* Be₂MgS₄Zn (I4̄): HSE volume per atom 17 Å³ per atom
* HgMn₅Rb₂Te₈Tl₂ (Pccm): HSE calculated bandgap energy 1.8 eV
* CaCo₂NiO₆ (P6₃/m): r²SCAN magnetization M 0.0 μB/atom
* B1 scandium(III) nitride: r²SCAN magnetization M 0.0 μB/atom
* GeIrSe (P2₁/c), temperature: 300: self-consistent phonons (a learned potential corrected by r2SCAN+rVV10, on DFT's structure as the potential relaxed it when warm) static ω_min in the supercell (SCPH, r2SCAN-corrected ML potential, T = 300 K) 52 cm-1, static ω of the softest cell-doubling phonon (T = 300 K, SCPH, r²SCAN-corrected ML potential) 52 cm-1, static SCPH frequency of the lowest zone-center optical mode at 300 K using an r2SCAN-corrected MLIP 95 cm-1, anharmonicity measure σ at 300 K from SCPH with an r2SCAN+rVV10-corrected potential 0.14, SCPH volume V at T = 300 K with an interatomic potential corrected to the r2SCAN level 18.06 Å³ per atom, vibrational free energy F_vib at T = 300 K (SCPH, r²SCAN-corrected ML potential) -9.7 meV/atom
* AsB₄P₃ (I4̄2m), temperature: 300: Boltzmann equation in the hybrid HSE06 average lattice thermal conductivity at 300 K (HSE06) 309.5 W/mK, lattice contribution to the thermal conductivity at 300 K, minimized over direction (Boltzmann equation, HSE06 hybrid functional) 287.81 W/mK, κ_L anisotropy (max/min) at 300 K from the HSE06 phonon BTE 1.11, HSE06-BTE average phonon linewidth normalized by frequency at 300 K 0.10 %, off-diagonal fraction κ_OD/κ_L at 300 K from phonon Boltzmann transport at the HSE06 level 0.00 %
* tin(II) selenide (SnSe) (R3m), (123̄2) surface: r²SCAN surface formation energy 0.2 J/m2
* Si2As11 (P2/m): r2SCAN+rVV10 volume per atom 24 Å³ per atom
* Mg2NiGa (F-43m), (210) surface, no spin: r²SCAN surface formation energy 0.7 J/m2
* Cs₆GaSb₅ (Pmmn), temperature: 300: Boltzmann equation in PET-MAD, on a structure that the potential relaxed and DFT didn't κ_C/(κ_P + κ_C) at 300 K (phonon BTE, ML potential) 15.03 %, fraction of the scattering of heat-carrying phonons arising from four-phonon (4ph) processes at 300 K in a Boltzmann transport calculation with a machine learning interatomic potential (MLIP) 11.4 %, κ-weighted median phonon MFP (MLIP, BTE, 300 K) 13.4 nm, lattice thermal conductivity along the a axis at 300 K from the Boltzmann transport equation with a machine learning interatomic potential 0.69 W/mK, MLIP-BTE κ_l ∥ b at 300 K 0.22 W/mK, κ_L,c(300 K) from MLIP + phonon BTE 0.23 W/mK
* Al₃CoO₆ (R3), temperature: 300: Boltzmann equation in the hybrid HSE06 average lattice thermal conductivity at 300 K (HSE06) 36.1 W/mK, lattice contribution to the thermal conductivity at 300 K, minimized over direction (Boltzmann equation, HSE06 hybrid functional) 35.10 W/mK, κ_L anisotropy (max/min) at 300 K from the HSE06 phonon BTE 1.09, HSE06-BTE average phonon linewidth normalized by frequency at 300 K 0.59 %, off-diagonal fraction κ_OD/κ_L at 300 K from phonon Boltzmann transport at the HSE06 level 0.77 %
* AlO₆SbSn (P312): r²SCAN ΔE_f -2.1 eV/atom
* Au₆Ge₃P₁₂Si₆Sn (R3m), temperature: 300: HSE phonon thermal conductivity in the direction of highest conductivity at 300 K from HSE06 Boltzmann transport calculations 0.61 W/mK, directionally averaged lattice thermal conductivity κ_L of the isotopically pure crystal at 300 K from the HSE06 phonon BTE 0.47 W/mK, Γ_4ph/Γ_total of heat-carrying modes (300 K, BTE, HSE06) 20.1 %, phonon mean-free-path at a normalised accumulated thermal conductivity of 0.5 at 300 K (Peierls–Boltzmann equation, HSE06) 1.4 nm, κ_lat (a axis, 300 K, HSE06 BTE) 0.38 W/mK, lattice contribution to the thermal conductivity along b at 300 K (Boltzmann transport, HSE06 hybrid functional) 0.38 W/mK
* AsNi₂Sn (Pmmn), spin-orbit: if heavy: the bands' velocities (r2SCAN, with PBEsol's spin-orbit correction) plasma frequency (r2SCAN, with any SOC correction) 5.60 eV
* zirconium(II) iodide (ZrI₂) (P6₃/mmc): r²SCAN magnetization M 0.0 μB/atom
* CuSe₄Tl (P2₁2₁2₁): r2SCAN+rVV10 magnetization M 0.0 μB/atom
* BaNaP (P6̄2m): r2SCAN+rVV10 volume per atom 28 Å³ per atom [experiment: volume = 28.37 Å³/atom (diffraction)]
* MgS₄Zn₃ (P4̄3m), temperature: 300: Boltzmann equation in PET-MAD, on a structure that the potential relaxed and DFT didn't κ_C/(κ_P + κ_C) at 300 K (phonon BTE, ML potential) 1.62 %, fraction of the scattering of heat-carrying phonons arising from four-phonon (4ph) processes at 300 K in a Boltzmann transport calculation with a machine learning interatomic potential (MLIP) 12.6 %, κ-weighted median phonon MFP (MLIP, BTE, 300 K) 299.5 nm, lattice thermal conductivity along the a axis at 300 K from the Boltzmann transport equation with a machine learning interatomic potential 21.40 W/mK, MLIP-BTE κ_l ∥ b at 300 K 21.40 W/mK, κ_L,c(300 K) from MLIP + phonon BTE 21.40 W/mK
* LiZrPtTl (F-43m): a learned potential, on a structure that the potential relaxed and DFT didn't MLIP-relaxed volume (no DFT relaxation) 17.09 Å³ per atom, energy of formation ΔE_f from a machine-learned interatomic potential at the geometry optimized with that potential rather than DFT -0.648 eV/atom, MLP-predicted formation energy with respect to competing phases for a structure relaxed by the MLP only, without DFT 54 meV/atom
* HgGe2O5 (C2/c): r²SCAN volume per atom 12 Å³ per atom
* Ga₂PbTe₄ (I422): HSE calculated min. direct gap 1.66 eV
* MnO₅Ti₂ (C2/c): r2SCAN, with HSE06's ε∞ static dielectric constant κ 36
* In2Al3As5 (C2): r2SCANh calculated bandgap energy 2.0 eV
* As₂Ga₂Ge₂Sr (R3̄m): r2SCAN+rVV10 volume per atom 24 Å³ per atom
* ullmannite-type IrSbSe: r²SCAN modulus of rigidity (G) 90 GPa, Young's modulus 223 GPa
* NbO₆Rb₂Ta (I4mm): r²SCAN clamped-ion dielectric permittivity ε(∞) 4.77, wavenumber of the lowest optical phonon at the Γ point -24 cm-1, wavenumber of the highest vibrational mode at the Brillouin zone center with TO–LO splitting 879 cm-1
* NaFeAlH6 (P312): r2SCAN+rVV10 crystal density 2.37 g/cc, energy above the lowest-energy combination of other phases -48 meV/atom, cohesion energy 2.86 eV/atom
* Th3P4-type As₄Th₃: r2SCAN+rVV10 volume per atom 25 Å³ per atom
* stannite CdCu₂SiTe₄ (I4̄2m), temperature: 600, bands: hse06, carriers: electrons, doping: 19: strained cells' levels (r2SCAN, without spin-orbit coupling) conduction-band deformation potential 4.7 eV
* α-PbO2-type tin(IV) oxide: the Bethe-Salpeter equation (on r2SCAN's bands) lowest singlet exciton binding energy from the Bethe–Salpeter equation 0.184 eV, singlet–triplet exchange splitting of the lowest exciton 10.4 meV, offset above S_1 of the lowest singlet exciton that is not optically dark 0.000 meV, energy of the first bright exciton relative to the lowest singlet exciton 115 meV [experiment: SnO2 (rutile, P42/mnm): exciton binding energy = 0.033 eV (single crystal, 1.3 K, Rydberg of series n = 2 to 5, exciton absorption series)]
* CoCuO₂ delafossite: r2SCAN+U volume per atom 10 Å³ per atom [experiment: volume = 10.05 Å³/atom (diffraction)]
* MgSb₂ (P2₁/c): HSE calculated min. direct gap 1.22 eV